{"formula": "ZnNi3O4", "sg": "R-3m", "xc": "PBEsol", "cell length a [Å]": 5.891, "lattice parameter c [Å]": 7.185}
{"formula": "wurtzite InP", "xc": "PET-OMAD-S+D3(BJ) (machine-learned potential)", "volume per atom [Å³ per atom]": 24.7, "experiment": "InP (F-43m): volume = 25.27 Å³/atom (diffraction)"}
{"formula": "Hg3O2Cl2(001)", "sg": "P21/c", "case": "film 9.6 angstroms in thickness", "xc": "PBE", "remark": "doubtful: the cells may differ in a second way, such as a distortion that only some of them made, so their differences needn't come from the stated change", "specific surface energy [J/m²]": -0.03}
{"formula": "TaMoS2Se2", "sg": "P3m1", "xc": "LDA", "remark": "doubtful", "density of states within about 0.4 eV of the Fermi energy [states/eV per atom]": 0.355}
{"formula": "antifluorite K2S", "xc": "LDA", "calculated E_gap [eV]": 2.36}
{"formula": "Janus PtSSe", "case": "ultrathin sheet, 3L", "xc": "LDA", "remark": "doubtful", "density of states within about 0.2 eV of the Fermi energy [states/eV per atom]": 0.155}
{"formula": "BaSrHfZrO6", "sg": "P4/nmm", "xc": "optB86b-vdW", "calculated E_gap [eV]": 3.47}
{"formula": "hexagonal HfB2", "case": "V_Hf^× center, simulation box of 24 atoms", "xc": "r²SCAN", "density of states within about 0.4 eV of the Fermi energy [states/eV per atom]": 0.149}
{"formula": "ScAlN2", "sg": "R-3m", "case": "Pb_Sc center, biaxial ε_∥ = +2% in (0001) ({111} in cubic indices), 1/8 substitution", "xc": "r²SCAN", "remark": "doubtful: it includes the strain energy of another functional's geometry", "energy of substitution [eV]": 8.45}
{"formula": "Si5GeN8", "sg": "Pm", "case": "Ge_i^× center, simulation box of 28 atoms", "xc": "PBE0@PBE", "calculated maximum gap around the Fermi energy [eV]": 2.918, "calculated energy gap between occupied and unoccupied states [eV]": 2.183}
{"formula": "NaHg", "sg": "Cmcm", "case": "Cd substituting for Na (14-fold site), 12.5% Cd", "xc": "LDA", "density of states within about 0.4 eV of the Fermi energy [states/eV per atom]": 0.300}
{"formula": "TaMoS4", "sg": "Pmmn", "case": "As_S center (next to 1 Mo and 2 Ta), 1 out of 16", "xc": "PBE+D3(BJ)", "density of states within about 0.4 eV of the Fermi energy [states/eV per atom]": 0.498}
{"formula": "HfSe2", "case": "sheet", "xc": "r²SCAN+rVV10", "IP [eV]": 5.91}
{"formula": "PbSnSSe", "sg": "R3m", "case": "(11-20) surface, 6.4 Å film", "xc": "PBE", "specific surface energy [J/m²]": 0.35}
{"formula": "VW2N3", "sg": "Amm2", "xc": "PBE", "calculated E_gap [eV]": 0.00}
{"formula": "Mn2As", "sg": "P4/nmm", "xc": "PBEsol", "net magnetic moment μ [Bohr magnetons per atom]": 1.62}
{"formula": "NbP", "sg": "I41md", "xc": "LDA", "remark": "doubtful: it includes the strain energy of another functional's geometry", "formation enthalpy [eV per atom]": -1.10}
{"formula": "InGaSb2(11-20)", "sg": "P3m1", "case": "film 4.5 angstroms in thickness", "xc": "PBEsol", "specific surface energy [J/m²]": 0.38}
{"formula": "Cs2CdHgCl6", "sg": "Fm-3m", "xc": "HSE06@PBE", "calculated E_gap [eV]": 1.74}
{"formula": "FeCoNi2B2(110)", "sg": "Fmm2", "case": "film 3.6 angstroms in thickness", "xc": "PBE", "net magnetic moment μ [Bohr magnetons per atom]": 0.70}
{"formula": "NaBeAs(11-20)", "sg": "P63/mmc", "case": "film 7.6 angstroms in thickness", "xc": "PBEsol", "specific surface energy [J/m²]": 0.93}
{"formula": "molybdenite (MoS2)", "sg": "P63/mmc", "case": "H_i^× center, 24-atom supercell at +2.4% equibiaxial strain parallel to (0001), Mo-rich growth conditions", "xc": "r²SCAN+rVV10", "remark": "doubtful: it includes the strain energy of another functional's geometry", "E_f [eV]": 1.63}
{"formula": "WSTe", "sg": "P-3m1", "case": "Li_i^× center, -2.25% biaxial strain in the (0001) plane of the ordered structure, 24-atom supercell, referenced to the pure elements", "xc": "PBE+D3(BJ)", "E_f [eV]": -1.06}
{"formula": "Fe2Co3Pt3", "sg": "P-4m2", "xc": "LDA", "density of states within about 0.4 eV of the Fermi energy [states/eV per atom]": 1.117, "spin polarisation near the Fermi level [%]": -24.51, "maximum site-projected spin moment [μ_B]": 2.836}
{"formula": "Y2TaNbO8", "sg": "Immm", "xc": "LDA", "remark": "doubtful: it includes the strain energy of another functional's geometry", "mixing enthalpy with respect to Cmmm YTaO4 and Cmmm YNbO4 [meV atom⁻¹]": -0.041}
{"formula": "As2Sb2SeTe5", "sg": "Cm", "case": "As_i^× center, 30 atoms per supercell, pure elements as reference", "xc": "LDA", "E_f [eV]": 1.71}
{"formula": "RuNiGeSi", "sg": "Pmn21", "xc": "LDA", "calculated E_gap [eV]": 0.00}
{"formula": "Cs5Ca2As3", "sg": "I4/mmm", "xc": "PET-MAD-S 1.6+D3(BJ) (machine-learned potential)", "volume per atom [Å³ per atom]": 38.4}
{"formula": "In3PAs2(100)", "sg": "Imm2", "case": "film 4.3 angstroms in thickness", "xc": "PBEsol", "electron affinity (EA) [eV]": 3.64}
{"formula": "InGaAsBi", "sg": "R3m", "case": "(11-20) surface, 6.6 Å film", "xc": "r²SCAN", "average nearest-neighbor distance ⟨d_NN⟩ [Å]": 2.568, "slab thickness d between the centres of the outermost atoms [Å]": 5.049, "minimum nearest-neighbour distance [Å]": 2.415}
{"formula": "W2MoN3", "sg": "P-6m2", "case": "V_N^× center (next to 3 Mo and 3 W), 24 atoms per supercell, pure elements as reference", "xc": "PBEsol", "E_f [eV]": 0.47}
{"formula": "WMoTe4", "sg": "Pmn21", "case": "ultrathin sheet, 1L", "xc": "r²SCAN+D3(BJ)", "formation enthalpy [eV per atom]": -0.11}